At the SevenNet-0 (machine-learned potential) level, monoclinic Hf₂N₂O (C2/c, no. 15) shows a cell volume per atom of 12.7 Å^3/atom. According to GGA-PBEsol, tetragonal GaSc₂AlN₄ (I4/mmm, no. 139) (at 6 GPa) has a cell volume per atom of 9.9 Å^3/atom. According to PET-OMat-S (machine-learned potential), hexagonal Ta₃AlC₂ (P6₃/mmc, no. 194) ((101̄0)-plane biaxial strain: -1.2%) has a cell volume per atom of 13.2 Å^3/atom. Experiment gives unstrained Ta3AlC2 (P63/mmc) a volume of 13.18 Å³/atom (293 K, diffraction). At the revTPSS level, double perovskite Sr₂AlTaO₆ (Fm3̄m, no. 225) shows a cell volume per atom of 11.9 Å^3/atom. At the GGA-PBEsol level, thortveitite-type Mg₂As₂O₇ ((010)-plane biaxial strain: -3%) shows a cell volume per atom of 11.8 Å^3/atom. In the lab, unstrained Mg2As2O7 (C2/m) shows a volume of 11.77 Å³/atom (diffraction). At the r²SCAN level, monoclinic Zr₃Ge₂SiN₈ (Pm, no. 6) shows a cell volume per atom of 14.4 Å^3/atom. At the GGA-PBEsol level, trigonal In₂NAs (P3m1, no. 156) shows a cell volume per atom of 21.3 Å^3/atom. According to r²SCAN+rVV10, tetragonal CoAl₃ (P4/mmm, no. 123) ((001)-plane biaxial strain: +2.4%) has a cell volume per atom of 14.0 Å^3/atom. At the GGA-PBEsol level, trigonal Nb₃MoCrN₅ (P3m1, no. 156) (at 3 GPa) shows a cell volume per atom of 9.9 Å^3/atom. At the PET-MAD-S 1.6+D3(BJ) (machine-learned potential) level, cinnabar-type HgSe (P3221) shows a cell volume per atom of 26.7 Å^3/atom. Experiment gives HgSe (F-43m) a volume of 28.07 Å³/atom (diffraction). At the GGA-PBE level, orthorhombic InAlAsSb (Pmm2, no. 25) ((100)-plane biaxial strain: +1.5%) shows a cell volume per atom of 30.0 Å^3/atom. According to MACE-MPA-0 (machine-learned potential), trigonal InGaAlN₃ (P3m1, no. 156) has a cell volume per atom of 12.7 Å^3/atom. At the GGA-PBE level, NiRu2Al3 (P-3m1) shows a cell volume per atom of 13.0 Å^3/atom. According to GGA-PBEsol, hexagonal Cr₄ZnSiC₂ (P6̄m2, no. 187) has a cell volume per atom of 10.5 Å^3/atom. According to GGA-PBE, orthorhombic Sn₂SbVO₆ (Amm2, no. 38) has a cell volume per atom of 18.0 Å^3/atom. According to PBE+rVV10L, orthorhombic Sn₂SeTe (Amm2, no. 38) ((001)-plane biaxial strain: +1.5%) has a cell volume per atom of 30.0 Å^3/atom.